First-principles data

| Crystal | Symmetry | System | Theory | Mean atomic volume [Å3/atom] | lab value |
|---|---|---|---|---|---|
| WAg5 | #155 | - | EAM (force field) | 17.3 | - |
| BaScMg2In2 | #164 | - | r²SCAN-L | 28.6 | - |
| SrAuZn3 | #42 | - | PET-OMat-S (machine-learned potential) | 21.5 | - |
| dititanium carbide | #136 | - | SCAN | 13.1 | - |
| Rb2LiIrBr6 | #164 | biaxial ε_∥ = +2.4%, (11-20) plane | HSE06 | 32.9 | - |
| Sr3ZnGe3Si2 | #189 | - | PBEsol | 22.7 | - |
| chlorine | #166 | - | LDA | 24.8 | Cl (Cmce): volume 28.35 Å³/atom (100 K, diffraction) |
| Al2Te3 | Cc | at 2 GPa | PET-OMat-S (machine-learned potential) | 30.8 | - |
| Sc2IrAg | #225 | - | LDA | 17.0 | - |
| trirutile MgBi2O6 | - | under uniaxial strain of +2% in the [001] direction | PET-OMat-S+D3(BJ) (machine-learned potential) | 13.2 | - |
| LaHCl2 | #194 | - | optB88-vdW | 22.6 | - |
| SrGa2S2Se2 | #66 | - | SevenNet-l3i5 (machine-learned potential) | 26.2 | - |
| LiBa2CuSb2 | #187 | - | PBEsol | 29.2 | - |
| V3NbRu2 | #123 | - | LDA | 13.6 | - |
| Al2ScGaN4 | #160 | - | LDA | 9.1 | - |
| HfPt2S4Se2 | #164 | - | r²SCAN+rVV10 | 21.1 | - |
| Ti6PdPt | Pm-3 | - | PET-OMat-S (machine-learned potential) | 16.1 | - |
| La2PtPdP2 | #187 | - | optB86b-vdW | 20.9 | - |
| Al4NPAs2 | #115 | - | GFN1-xTB (tight binding) | 18.7 | - |
| Ag2CdGeTe4 | #82 | - | SevenNet-l3i5 (machine-learned potential) | 33.5 | - |
| InAl2BP4 | #160 | - | MACE-MPA-0 (machine-learned potential) | 19.9 | - |
| ThCr2Si2-type SrCo2Si2 | - | biaxial ε_∥ = -0.5%, (001) plane | SOGGA | 15.6 | - |
| ZrTaSnSe6 | P3m1 | - | HSE06+D3(BJ) | 22.8 | - |
| ScC2 | P6/mmm | - | PBEsol | 8.2 | - |